First-principles data

| compound | symmetry | system | method | volume per atom [Å^3/atom] | experiment |
|---|---|---|---|---|---|
| HfNbMnFe | F-43m | - | PBEsol | 14 | - |
| Ir3PtMn | R3m | at 2.5 GPa | PBEsol | 14 | - |
| YAgGa | C2/m | - | HSE12s+SOC | 21 | - |
| C3S8 | P-1 | - | optB88-vdW | 20 | volume 20.98 Å³/atom (diffraction) |